Calculated properties

According to SevenNet-l3i5+D3(BJ) (machine-learned potential), Mg3Sb2 in P-3m1, No. 164 has a Voigt–Reuss–Hill shear modulus of 14.49 GPa, a polycrystalline Young's modulus (Hill) of 39.45 GPa, a C11 of 65.47 GPa, a C12 of 43.82 GPa, a C13 of 31.51 GPa and a C33 of 80.96 GPa. As measured, it has a shear modulus of 15.7 GPa (resonant ultrasound spectroscopy) and a Young's modulus of 41 GPa (approximate value). According to rigid-ion Morse (force field), Sc2O3 in R3m, No. 160 has a min. optical phonon freq. at Γ (imag. as negative) of 162.5 cm^-1. According to PBEsol, IrCoSi2 in Pmn21, No. 31 has a volume of 13 Å3/atom. According to HSE06, HfPtSi in Pnma (remark: doubtful: the step to a band edge, which was taken from another method's bands, may not hold here) has a calculated band gap of 0.0 eV. According to HSE06@PBE, GeZrO3 in Pm-3m, No. 221 has a calculated smallest valence-to-conduction band gap at the same k-point of 3.012 eV. At the RPBE level, an ultrathin sheet of CdTiCl6 (+2.4% biaxial strain in its plane) shows a conduction band minimum below the vacuum level of 5.9 eV. According to PBE, an ultrathin sheet of Au3Ga3S2Se4 has a calculated band gap of 0.0 eV. According to LDA, Pt2Sn3 in P63/mmc (remark: doubtful: it includes the strain energy of another functional's geometry) has a ΔH_f of -0.5 eV atom⁻¹. At the LDA level, MnFePtPd5 in Pmmm, No. 47 (on the lattice of MnFePtNi5) shows a calculated band gap of 0.0 eV. According to PET-MAD-S 1.6 (machine-learned potential), Zn5HgS3Te3 in P3m1, No. 156 has a bulk modulus K of 55 GPa. According to PBE, InAuS3 in C2/c, No. 15 (+1.2% biaxial strain in the (100) plane) has a m_e* of 0.69 mₑ. According to PBEsol, MgCd5S6 in P31m, No. 157 (+1% uniaxial strain along [0001]) has a m_e* of 0.15 mₑ.